Calculated properties

PET-MAD-S 1.6 (machine-learned potential) predicts that InGa₄P₄Sb (space group R3m, no. 160) (shear strain of +4.5% between the [11-20] and [1-100] directions) has a lowest zone-center optical phonon frequency (negative if imaginary) of 36.75 cm⁻¹.
r2SCAN meta-GGA gives Hf₂CN (space group Pmma, no. 51) a density of states within about 0.2 eV of the Fermi energy of 0.340 states/eV per atom.
r2SCAN meta-GGA gives 3C-silicon carbide (space group F-43m, no. 216) (+1.5% equibiaxial strain in (111)) a unit-cell edge length a of 4.396 Å, a density of 3.135 g/cc, a mean nearest-neighbour (NN) spacing of 1.889 Å, a min. Si–1NN distance of 1.889 Å, a distance from Si to its farthest first-shell neighbor of 1.909 Å and a perpendicular strain ε⊥ along the (111) normal of -0.269 %. In the lab, unstrained SiC (cubic, F-43m) shows a density of 3.2 g/cm³ (298 K). In the lab, unstrained SiC (fcc, F-43m) shows a = 4.35 Å.
r2SCAN meta-GGA predicts that Ba2Mg3Zn (space group R-3m) has an out-of-plane (c-axis) ρλ product of 11.88 10⁻¹⁶ Ω m².
WC gives Ir4SbAs3Se4 (space group R3) (remark: doubtful) a conduction-band effective mass of 0.81 m0.
MS-PBEl predicts that Ti2MoSb (space group P4/mmm) (remark: doubtful: it includes the strain energy of another functional's geometry) has a ΔHf of -0.4 eV/atom.
HSE06 hybrid DFT predicts that RbNaMgZnAs2 (space group Pmm2) has a calculated band gap Eg of 0.9 eV.
PET-OMat-S (machine-learned potential) gives Al₄P₂AsSb (space group P3m1, no. 156) (remark: without LO-TO splitting) a highest-frequency Γ mode without LO–TO splitting of 420 cm⁻¹.
DFT (PBEsol) gives ZrCuGaAl (space group Pmmm, no. 47) a ΔHf of -0.5 eV/atom.
HSE06 hybrid DFT gives Zn2CdHgS3Se (space group Pm) a calculated direct gap Eg,dir of 1.532 eV.
DFT (PBEsol) gives nickel(II) sulfide (space group F-43m, no. 216) an average volume per atom of 15 Å^3/atom. In experiments on NiS (R3m), the volume is 14.02 Å³/atom (diffraction).
MACE-MPA-0 (machine-learned potential) predicts that La₂NBi (space group P4/nmm, no. 129) has a ΔHf of -1.3 eV/atom.
DFT (PBEsol) gives VRuCoSi₃ (space group R3m, no. 160) (+2% equibiaxial strain in (0001)) (remark: doubtful: two programs disagree under PBEsol) an average volume per atom of 14 Å^3/atom.
PET-OMat-S (machine-learned potential) predicts that TaTiRu₄Rh₂ (space group P4/mmm, no. 123) (remark: without LO-TO splitting) has a highest-frequency Γ mode without LO–TO splitting of 222 cm⁻¹.
DFT (PBEsol) gives Nb₂PtNi (space group P4/mmm, no. 123) (remark: without LO-TO splitting) a highest-frequency Γ mode without LO–TO splitting of 267 cm⁻¹.
DFT-LDA gives CsGaPH (space group P3m1) (remark: without LO-TO splitting) a highest-frequency Γ mode without LO–TO splitting of 1677 cm⁻¹.